Computed values

When NiTe in R-3m, #166 is calculated with r2SCAN+rVV10, the atomic volume is 21.0 Å³/atom. In the lab, NiTe (P63/mmc) shows a volume of 18.45 Å³/atom (diffraction).

When K₃Hf₂ZrTe₆ in Cm, #8 is calculated with DFT (PBEsol) (remark: doubtful: it relaxed to a cell whose proportions differ from the given one's by over 8%), the atomic volume is 30.0 Å³/atom.

When Mn3FeNi2 in P4/mmm (-1.5% biaxial strain in the (110) plane) is calculated with SevenNet-l3i5 (machine-learned potential) (remark: doubtful: it relaxed to a cell whose proportions differ from the given one's by over 8%), the atomic volume is 11.3 Å³/atom.

When VCuAs in P4/nmm, #129 is calculated with HSEsol, the atomic volume is 13.7 Å³/atom.

We ran PET-OMat-S (machine-learned potential) on 33R-SiC in R3m (+1% biaxial strain in the (11-20) plane) and found that its atomic volume is 10.7 Å³/atom. Experiment gives unstrained SiC (P3m1) a volume of 10.34 Å³/atom (diffraction).

When Zr3Te5Se in R3 is calculated with r2SCAN+D3(BJ), the atomic volume is 30.1 Å³/atom.

We ran DFT (PBEsol) on Ge2Sn4Se5Te in P3m1 (-1% biaxial strain in the (11-20) plane) and found that its atomic volume is 25.2 Å³/atom.

When Mo₂P₃ in P-6m2, #187 (+0.75% (0001) biaxial strain) is calculated with OFR2, the atomic volume is 15.6 Å³/atom.

We ran r2SCAN50 on In₅NP₂As₂ in R3m, #160 (-1.6% (0001) biaxial strain) and found that its atomic volume is 23.2 Å³/atom.

We ran DFT (PBEsol) on B₂AsSb in R3m, #160 and found that its atomic volume is 15.8 Å³/atom.

We ran rVV10 on PtCl3I in C2/m (-2.4% biaxial strain in the (001) plane) and found that its atomic volume is 25.0 Å³/atom.

When V₆RhSi in Pm-3, #200 is calculated with MS-B86bl, the atomic volume is 13.1 Å³/atom.

When Li2MgZnN2 in R3m is calculated with DFT (PBEsol), the atomic volume is 9.9 Å³/atom.

We ran rev-vdW-DF2 on InGeTe₂ in R-3m, #166 (+1.5% (0001) biaxial strain) and found that its atomic volume is 29.9 Å³/atom.

We ran hybrid DFT (HSE06) on LaPdAuAg in R3m and found that its atomic volume is 22.5 Å³/atom.

When TaW₅ in Cmmm, #65 is calculated with EAM (force field), the atomic volume is 16.1 Å³/atom.

When KAsS₂ in P-3m1, #164 is calculated with DFT (r2SCAN), the atomic volume is 23.2 Å³/atom.

We ran rVV10 on beta-V2O5 in P21/m (-1.2% biaxial strain in the (001) plane) and found that its atomic volume is 11.6 Å³/atom. In the lab, unstrained V2O5 (Pmmn) shows a volume of 12.65 Å³/atom (diffraction).

When baddeleyite TiO₂ (-1.5% (001) biaxial strain) is calculated with hybrid DFT (HSE06), the atomic volume is 9.4 Å³/atom. Measurements on unstrained TiO2 (P21/c) find a volume of 8.68 Å³/atom (diffraction).

When Ca₂Ti₂SnSiO₁₀ in C2, #5 (+0.75% (010) biaxial strain) is calculated with rigid-ion Morse (force field), the atomic volume is 12.8 Å³/atom.

We ran HISS on CdHgTe₂ in R3m, #160 and found that its atomic volume is 34.7 Å³/atom.

When ScNbMoGa in P4mm, #99 (+0.5% (110) biaxial strain) is calculated with PET-OMat-S (machine-learned potential), the atomic volume is 17.9 Å³/atom.

When Ga₃AlAs₂Sb₂ in Cmm2, #35 is calculated with vdW-DF-cx, the atomic volume is 25.9 Å³/atom.

We ran DFT (LDA) on Zn₂CuAl₃ in P-3m1, #164 and found that its atomic volume is 14.3 Å³/atom.